| Formula | Space group | System | Method | Remark | Result | observed |
|---|---|---|---|---|---|---|
| Ga₂InO₆Sc | R3 | biaxial ε∥ = +2.25%, (0001) plane | PBEsol | - | volume 11.1 Å3/atom | - |
| rutile O₂Pd | - | under 4 GPa | PW91 | - | computed bandgap 0.00 eV | - |
| GaSi | P6₃/mmc | - | PW91 | - | average DOS within approximately ±0.2 eV of the Fermi level 0.413 states/eV per atom; mean Fermi velocity ⟨vF⟩ 12.20 10⁵ m/s | - |
| InN₆Sc₅ | R32 | - | PET-OMat-S (machine-learned potential) | without LO-TO splitting | top zone-centre optical mode 616 cm-1 | - |
| gray tin (Sn) | - | - | PBE0 | - | computed bandgap 0.00 eV | band gap 0.0 eV (α, 0 K) |
| SSeV | P6₃mc | - | LDA | - | computed bandgap 0.00 eV | - |
| ZrTiO4 | I-4m2 | - | PBEsol | - | electron band mass 0.73 mₑ | - |
| Cu7In3 | C2 | -2% uniaxial strain along [010] | PET-OMAD-S (machine-learned potential) | - | E(ε) − E(0) 1.908 meV per atom; uniaxial stress (tension positive) -1.972 GPa | - |
| HfSi₄Ti₃ | Pmmm | - | WC | - | average DOS within approximately ±0.2 eV of the Fermi level 0.548 states/eV per atom | - |
| O₅SbTa | I4mm | - | r²SCAN | doubtful: it includes the strain energy of another functional's geometry | ΔEf -2.08 eV per atom | - |
| Cu₆GaSn | Pmm2 | biaxial ε∥ = +1.6%, (001) plane | PBE | - | computed bandgap 0.00 eV | - |
| As₂PbS₄ | Pnma | -2.25% uniaxial strain parallel to [001] | PBE | - | lattice parameter a 9.592 angstrom; b-axis length 3.764 angstrom; lattice constant c 18.16 angstrom; crystal density 4.917 g/cm³; nearest-neighbor distance averaged over all atoms 2.425 angstrom; shortest As–neighbor distance in the first coordination shell 2.276 angstrom | As2PbS4 (Pnma): a = 7.89, b = 4.19, c = 19.62 Å (diffraction, on the paper's own axes); unstrained As2PbS4 (sartorite, P21/c): density 5.1 g/cm³ (single crystal) |
| Ge₅Si₃Sn₂ | Imm2 | ε = +3% along [010], all other strain components zero | vdW-DF-cx | - | E(ε) − E(0) 8.251 meV per atom; uniaxial stress (tension positive) 3.410 GPa | - |
| B2NP | P-3m1 | - | GFN1-xTB (tight binding) | - | volume 10.3 Å3/atom | - |
| Cu2InAlO4 | C2/m | - | PBE | doubtful | average high-frequency dielectric constant 5.385 | - |
| As₂In₆P₃Sb | P31m | biaxial ε∥ = +2%, (0001) plane | r²SCAN | - | E(ε) − E(0) 8.625 meV per atom; ⟨σ∥⟩ (tension positive) 2.382 GPa | - |
| Fe₃Sb | Pm3̄m | - | PBEsol | - | crystal density 9.013 g/cm³; nearest-neighbor distance averaged over all atoms 2.661 angstrom; lattice parameter a 3.763 angstrom; ⟨dNN⟩ (Fe site, 12-fold coordination) 2.661 angstrom | - |
| AuAgHg2 | Pmm2 | -1.5% biaxial strain in the (001) plane | PBE | doubtful: it includes the strain energy of another functional's geometry | E(ε) − E(0) 9.326 meV per atom | - |
| MoW | R3̄m | - | LAK | doubtful: it includes the strain energy of another functional's geometry | ΔEf 0.47 eV per atom | - |
| O₆PbSnSr₂ | I4/m | - | LDA | - | volume 13.8 Å3/atom | - |
| CdPbSe₂ | R3̄m | - | PBEsol | - | computed bandgap 0.28 eV | - |
| LiZnF3 | Cmcm | - | MACE-MPA-0 (machine-learned potential) | - | volume 10.9 Å3/atom | - |
| V2SSe3 | P3m1 | -1% biaxial strain in the (0001) plane | LDA | - | average DOS within approximately ±0.2 eV of the Fermi level 0.833 states/eV per atom; spin polarisation near the Fermi level -8.86 %; highest spin magnetic moment among all atomic sites 0.496 μ_B | - |
| Si2N2O | Cmc21 | -2% biaxial strain in the (001) plane | HSE06@PBE | - | computed bandgap 7.00 eV | - |